Calculated properties

Q: What does LC-ωPBE give for Zn4AlGaO7 (space group P6_3/mmc) (-3% (0001) biaxial strain)?
A: The calculated smallest direct gap is 8.703 eV.

Task: estimate the GW (G0W0 from PBEsol) result for Rb2Si2Se5 (space group C2/c) ((001) biaxial strain, ε∥ = -3.6%, ε⊥ = 0).
Answer: calculated smallest direct gap 3.888 eV

Task: estimate the LC-ωPBE result for Ag2TeCl6 (space group R-3) (+0.5% (11-20) biaxial strain).
Answer: calculated smallest direct gap 8.143 eV

Q: What does PBEsol give for Cd3S2Se (space group P6_3mc) (at 2 gigapascals)?
A: The calculated smallest direct gap is 0.774 eV.

Task: estimate the LC-ωPBE result for RbLiHgTe2 (space group I-4m2).
Answer: calculated smallest direct gap 5.831 eV

Task: estimate the HSE06 result for In3Ga4SbAs6 (space group R3m) (+2% biaxial strain in the (0001) plane).
Answer: calculated smallest direct gap 0.171 eV

Task: estimate the PBEsol+D3 result for chalcopyrite magnesium germanium diphosphide (+2% (001) biaxial strain).
Answer: calculated smallest direct gap 1.044 eV
As measured, unstrained MgGeP2 (sphalerite, F-43m) has a band gap of 2.0 eV.

Q: What does LDA give for CdZrSi2O7 (space group C2) (-3% uniaxial strain parallel to [100])?
A: The calculated smallest direct gap is 3.713 eV.

Q: What does r2SCAN+D3(BJ)-ATM give for Mg4S2I3Br (space group Cm) (constrained to the Mg4Se2I3Br lattice)?
A: The calculated smallest direct gap is 3.192 eV.

Q: What does revPBE0 give for C7H10O5 (space group P1)?
A: The calculated smallest direct gap is 7.523 eV.

Q: What does rVV10 give for Si10H16O5 (space group P1) (at 2 gigapascals)?
A: The calculated smallest direct gap is 3.068 eV.

Q: What does evGW@r2SCAN give for MoCl6 (space group P-31m)?
A: The calculated smallest direct gap is 2.837 eV.

Task: estimate the M11 result for Cu2HgSiS3Se (space group Cm).
Answer: calculated smallest direct gap 5.826 eV

Q: What does rev-vdW-DF2 give for In7GaSe4S4 (space group P3m1) (-0.75% uniaxial strain along [0001])?
A: The calculated smallest direct gap is 0.382 eV.

Task: estimate the HSE06 result for cubic CaZrO3 (space group Pm-3m).
Answer: calculated smallest direct gap 5.337 eV

Q: What does TASK give for AsCl3 (space group R-3) (at 6 GPa)?
A: The calculated smallest direct gap is 4.419 eV.

Task: estimate the HSE06 result for Ba3ZnO4 (space group R-3c).
Answer: calculated smallest direct gap 3.493 eV and hole mass (harmonic mean over directions) 1.044 m_e

Q: What does HSEsol give for C6H18N8O6S2 (space group P-1) (-1.2% (001) biaxial strain)?
A: The calculated smallest direct gap is 4.227 eV.

Q: What does r2SCAN+D3(BJ) give for ordered CrS1.5Se0.5 (space group P3m1)?
A: The calculated smallest direct gap is 0.541 eV.

Task: estimate the vdW-DF result for CuScS2 (space group I-42d).
Answer: calculated smallest direct gap 1.517 eV
Experimentally, CuScS2 (P3m1) has a smallest direct gap of 2.3 eV (optical absorption).

Task: estimate the HSE06+D3(BJ) result for C6H4FN3 (space group Fdd2).
Answer: calculated smallest direct gap 4.446 eV

Task: estimate the HSEsol+SOC result for Cs2ZnSi (space group Cmcm) (-1% (001) biaxial strain).
Answer: calculated smallest direct gap 0.952 eV and hole mass (harmonic mean over directions) 0.618 m_e

Task: estimate the evGW0@r2SCAN result for sulfurous anhydride (space group Aea2).
Answer: calculated smallest direct gap 8.177 eV

Task: estimate the HSE06 result for Al2TeSe2 (space group P1).
Answer: calculated smallest direct gap 3.009 eV

Q: What does PBEsol give for Cu2Al2GeO6 (space group C2/m)?
A: The calculated smallest direct gap is 1.529 eV.

Q: What does HSE06 give for ordered Si1.5Ge0.5C3 (space group Cm) (+2.4% [100] uniaxial strain, lateral dimensions fixed)?
A: The calculated smallest direct gap is 1.703 eV and the median energy of the optical transitions is 7.878 eV.

Q: What does optB88-vdW give for Ti2Si5C7 (space group R3m)?
A: The calculated smallest direct gap is 1.153 eV.

Task: estimate the M06-2X result for B4SbAsP2 (space group Pm) (+3% shear deformation between [010] and [001]).
Answer: calculated smallest direct gap 3.454 eV

Q: What does HSE12s give for Be4CdSnS6 (space group P2/m) (remark: doubtful: it relaxed to a cell whose proportions differ from the given one's by over 8%)?
A: The calculated smallest direct gap is 1.410 eV.

Task: estimate the HSE06+D3 result for Ge6H14O5 (space group C2) (at 3 gigapascals).
Answer: calculated smallest direct gap 4.597 eV

Q: What does rSCAN give for ordered GeS0.25Te0.75 (space group R3m)?
A: The calculated smallest direct gap is 0.310 eV.

Task: estimate the HSE06 result for Zn4P6N12S (space group I-43m).
Answer: calculated smallest direct gap 5.939 eV